DFT results

GGA-PBEsol gives CO2 in P3121 a volume of 7 Å³/atom. Experiment gives CO2 (Pa-3) a volume of 14.82 Å³/atom (150 K, diffraction).
GGA-PBEsol predicts that B2 ZrRu in Pm-3m has a volume of 17 Å³/atom. Measurements on it find a volume of 17.21 Å³/atom (diffraction).
GGA-PBE gives Ga3AlAsP2Sb in Cm a volume of 24 Å³/atom.
PET-OMAD-S (machine-learned potential) predicts that ZrWN2 in P-6m2 has a volume of 13 Å³/atom.
GGA-PBE predicts that CsKSe3 in Cmc21 has a volume of 36 Å³/atom.
GGA-PBE predicts that Ta2Ag3W3 in R-3m has a volume of 17 Å³/atom.
r²SCAN predicts that Na3MnCAsO7 in P21/m has a volume of 12 Å³/atom.
GGA-PBEsol predicts that NaBa2O6Cl in Fm-3m has a volume of 13 Å³/atom.
GGA-PBE gives Y3NbO7 in Cmcm a volume of 13 Å³/atom.
MACE-MPA-0 (machine-learned potential) gives CaFe2As2 in Fmmm a volume of 16 Å³/atom.
GGA-PBEsol gives D019 LaAl3 a volume of 22 Å³/atom.
GGA-PBEsol predicts that Li5Al4 in P-3m1 has a volume of 16 Å³/atom.
SevenNet-0 (machine-learned potential) predicts that ordered HgSe0.5S0.5 in P-4m2 has a volume of 29 Å³/atom.
vdW-DF-C09 gives r-BN in R3m a volume of 8 Å³/atom. In the lab, BN (F-43m) shows a volume of 5.91 Å³/atom (diffraction).
r²SCAN predicts that AlB2N3 in Cc has a volume of 9 Å³/atom.
DFT-LDA gives Ta2NbWO6 in Cm a volume of 11 Å³/atom.